| crystal | space group | experiment | theory | volume [Å³ per atom] |
|---|---|---|---|---|
| C₁₀H₆Br₂AuI₄N₂ | P-1 | - | rVV10 | 18.0 |
| Ti₃Mo₂Cu | P4/mmm | - | r²SCAN-L | 15.5 |
| MgZr₃As | Pm-3m | - | SCAN | 25.2 |
| Li2S | Pnma | Li2S (Fm-3m): volume = 15.62 Å³/atom (diffraction) | DFT (r2SCAN) | 14.5 |